- Ti2Ga in P63/mmc, -1.5% biaxial strain in the (0001) plane: MACE-MPA-0 (machine-learned potential) mean atomic volume 15.9 Å³ per atom; vs experimental value: unstrained Ti2Ga (P63/mmc): volume = 16.15 Å³/atom (diffraction)
- LaPd2Pb in P4/mmm: rSCAN N(E) within ~0.4 eV of E_F 0.505 states/eV per atom
- antiperovskite Sc3InC: DFT (r2SCAN) (remark: doubtful) N(E) within ~0.2 eV of E_F 0.104 states/eV per atom
- InGaAlP3 in No. 156: PET-OMAD-S+D3(BJ) (machine-learned potential) modulus of rigidity (Hill average) 36.52 GPa, Young's modulus E in the Hill approximation 94.92 GPa, elastic stiffness coefficient c11 133.4 GPa, elastic stiffness coefficient c12 53.62 GPa, elastic stiffness coefficient c13 45.82 GPa, elastic stiffness coefficient c33 153.3 GPa